Computed values

Compound, Space group, System, Method, Remark, Highest Γ-point phonon frequency [cm-1], experiment
FePdPt2, "P4/mmm, no. 123", +1.5% axial strain in the [110] direction, EAM (force field), without LO-TO splitting, 221, -
Au3Br6CsRb2, "C2/m, no. 12", constrained to the CsK2Au3Br6 lattice, r2SCAN, without LO-TO splitting, 251, -
3R-niobium disulfide, -, -, GFN1-xTB (tight binding), doubtful: it relaxed to a cell whose proportions differ from the given one's by over 8%; without LO-TO splitting, 343, "highest zone-centre phonon = 450 cm⁻¹ (3-layer polytype, Raman spectroscopy)"
Mo3Nb2Ti, "Amm2, no. 38", -, PBEsol, without LO-TO splitting, 285, -
InO2V, "R-3m, no. 166", shear strain of +3% between the [0001] and [1-100] directions, r2SCAN, without LO-TO splitting, 501, -
O6Sc2SnZn, "R3, no. 146", +1% axial strain in the [0001] direction, r2SCAN, without LO-TO splitting, 648, -
AsBaRu, "P4/nmm, no. 129", +1% (001) biaxial strain, PET-OMat-S (machine-learned potential), without LO-TO splitting, 248, -
CGe4Si5, "R3m, no. 160", -1% axial strain in the [0001] direction, PBEsol, without LO-TO splitting, 742, -
AlHf2Rh6Sc3, "Immm, no. 71", "-3.6% (010) biaxial strain, out-of-plane dimension fixed", PBEsol, without LO-TO splitting, 319, -
Ga2AlN3, I-4m2, -0.8% uniaxial strain along [110], r2SCAN, without LO-TO splitting, 759, -
L12 Fe3Ga, -, shear strain of +4.5% between the [001] and [110] directions, PET-OMat-S (machine-learned potential), without LO-TO splitting, 289, -
manganese tungstate (MnWO4), "P-1, no. 2", constrained to the CuWO4 lattice, PBEsol, without LO-TO splitting, 835, "unstrained MnWO4 (wolframite, P2/c): highest zone-centre phonon = 885 cm⁻¹ (highest Raman-active mode (Ag); infrared modes not listed, Raman spectroscopy)"
α-ThSi2-type lanthanum digermanide, -, +1% axial strain in the [001] direction, PET-MAD-S 1.6 (machine-learned potential), without LO-TO splitting, 199, -
Ag3CaGa, "I4mm, no. 107", -, PET-OMat-S (machine-learned potential), without LO-TO splitting, 199, -
B1 indium nitride, -, "+3% [110] uniaxial strain, lateral dimensions fixed", PBEsol, without LO-TO splitting, 280, "InN (F-43m): highest zone-centre phonon = 457 cm⁻¹ (film, Raman scattering)"
Al3Ga4P3Sb4, "R3m, no. 160", shear strain of +6.75% between the [0001] and [1-100] directions, r2SCAN, without LO-TO splitting, 433, -